First-principles data

| Compound | Symmetry | Method | Volume [Å³ per atom] | experiment |
|---|---|---|---|---|
| MgCdO2 | P4/mmm | rVV10 | 12.1 | - |
| ε-GaTe | - | rev-vdW-DF2 | 30.9 | GaTe (C2/m): volume 29.94 Å³/atom (diffraction) |